Calculations on KLi6BiO6 (space group R-3m) (+0.5% uniaxial strain along [1-100]) with GLLB-SC yield an electron effective mass of 0.67 m_e. Calculations on CaCl2-type calcium bromide with PET-OMAD-S (machine-learned potential) yield a volume of 31.9 Å³/atom. Experimentally, it has a volume of 32.74 Å³/atom (diffraction). With DFT-PBE, we obtain for trigonal B₂NP (space group P3m1) ((112̄0) biaxial strain, ε = +1%) an energy relative to the unstrained cell of 2.956 meV/atom and a mean in-plane stress, positive in tension of 5.422 GPa. With DFT-r2SCAN, we obtain for monoclinic CuGaO₈W₂ (space group C2/c) ((100) biaxial strain, ε = +1%) a volume of 10.9 Å³/atom. With RPBE, we obtain for trigonal CPtSiSn (space group P3m1) (at a pressure of 12 GPa) a calculated band gap of 0.00 eV. With DFT-PBE, we obtain for tetragonal Nd₂O₂Sb (space group I4/mmm) ((110) biaxial strain, ε = +2%) (remark: doubtful: the cell may not be fully relaxed) a lattice constant a of 3.984 Å, a density of 6.622 g/cm³, a mean distance to the nearest neighbour of 2.574 Å, a shortest distance from Nd to its first shell of neighbours of 2.314 Å, a longest distance from Nd to its first shell of neighbours of 2.314 Å and a strain normal to the (110) plane of -1.131 %. Experiment gives unstrained Nd2O2Sb (I4/mmm) a = 3.965 Å (single crystal, 293 K, single-crystal X-ray diffraction). With MACE-MPA-0 (machine-learned potential), we obtain for hexagonal Co₆TaW (space group P6̄m2) a volume of 11.9 Å³/atom. Calculations on tetragonal PbTe₂Zn (space group I4/mcm) (at a pressure of 4 GPa) with AM05 yield a volume of 25.9 Å³/atom. Calculations on rhombohedral BSi₂V (space group R3m) with DFT-PBEsol yield a density of states within about 0.2 eV of the Fermi level of 0.454 states/eV per atom and a mean Fermi velocity of 4.615 10⁵ m/s. Calculations on orthorhombic europium(II) hydride (space group Pnma) with DFT-PBEsol yield a formation energy of -0.66 eV/atom. With DFT (LDA), we obtain for tetragonal Se₅TaV (space group I4mm) a volume of 35.7 Å³/atom. With HSE06@PBE, we obtain for a sheet of NbWReS6 (+3.6% biaxial strain in its plane) a calculated smallest direct gap of 1.611 eV. Calculations on rhombohedral Al₃InO₆ (space group R3) ((0001) biaxial strain, ε = +2%) with DFT (LDA) yield an energy relative to the unstrained cell of 11.65 meV/atom and a mean in-plane stress, positive in tension of 9.832 GPa. Calculations on rhombohedral GeSi₄ (space group R3m) (uniaxially strained by -2% along [0001]) with GFN1-xTB (tight binding) yield a volume of 22.2 Å³/atom. Calculations on trigonal MoTaW (space group P3m1) with PW91 yield a formation energy of -0.10 eV/atom. Calculations on tetragonal Ge₂SiV₉ (space group P4̄m2) with DFT-PBE yield a formation energy of -0.38 eV/atom. Calculations on hexagonal-diamond germanium (space group P6₃/mmc) with DFT-r2SCAN yield a lowest optical phonon at the zone centre (negative if imaginary) of 54.84 cm⁻¹. Calculations on Sn2Zr2CGe3 (space group R3m) with DFT (LDA) yield a formation energy of 0.29 eV/atom. With MACE-MPA-0 (machine-learned potential), we obtain for Sn2SbNbO6 (space group Pmm2) (remark: doubtful: it includes the strain energy of another functional's geometry) a formation energy of -1.72 eV/atom. With PBE+D3(BJ), we obtain for ZnPb3O4 (space group P4mm) (+0.5% uniaxial strain along [100]) (remark: without LO-TO splitting) a highest zone-center phonon of 483 cm-1. Calculations on a nanosheet of tellurium monoiodide (strained +1.5% along both in-plane axes) with PBE+D3 yield an electron effective mass of 0.23 m_e. Calculations on trigonal Ge₃Sn (space group P3m1) with DFT (LDA) (remark: without LO-TO splitting) yield a highest zone-center phonon of 274 cm-1. Calculations on orthorhombic C₃GeSi₄ (space group Amm2) (uniaxially strained by +2% along [001]) with DFT-PBEsol yield a calculated band gap of 0.00 eV. Calculations on fluorite-type nickel disilicide with vdW-DF2 yield a bulk modulus of 113 GPa. With PBE+D3, we obtain for Al5C3N (space group P63/mmc) (-1% uniaxial strain along [0001]) a calculated smallest direct gap of 2.067 eV. With PBE+D3, we obtain for aluminum a transverse speed of sound in a polycrystal of 3.620 km/s and an elastic Debye temperature of 478.0 K. As measured, Al (Fm-3m) has a transverse speed of sound of 3.1 km/s (torsion wave in bar) and a Debye temperature of 433 K (compiled low-temperature limit). With MACE-MPA-0 (machine-learned potential), we obtain for Ge3Hf3N8 (space group Pm) a volume of 14.4 Å³/atom. Calculations on monoclinic Mg₃O₄Zn (space group C2/m) (applied [100]–[010] shear of +6.75%) with DFT-PBEsol yield a calculated band gap of 3.13 eV. With HSE06@PBE, we obtain for trigonal HfLi₂N₂ (space group P3̄m1) a calculated band gap of 3.04 eV. Calculations on orthorhombic aluminum monoxycarbide (space group Ima2) with DFT-r2SCAN (remark: doubtful: it includes the strain energy of another functional's geometry) yield a formation energy of -1.36 eV/atom. Calculations on AuCu3-type In₃Sc (space group Pm3̄m) (-1.5% (111) biaxial strain, out-of-plane dimension fixed) with DFT-PBE (remark: doubtful) yield a density of states within about 0.2 eV of the Fermi level of 0.511 states/eV per atom and a mean Fermi velocity of 5.702 10⁵ m/s. With SevenNet-l3i5 (machine-learned potential), we obtain for YAlPb (space group Cmcm) (remark: doubtful: it relaxed to a cell whose proportions differ from the given one's by over 8%) a shear modulus (Hill average) of 17.57 GPa, a Young's modulus (Hill average) of 48.22 GPa, a Poisson's ratio (Hill average) of 0.372, a longitudinal speed of sound in a polycrystal of 3.528 km/s, a transverse speed of sound in a polycrystal of 1.590 km/s and an elastic Debye temperature of 180.8 K.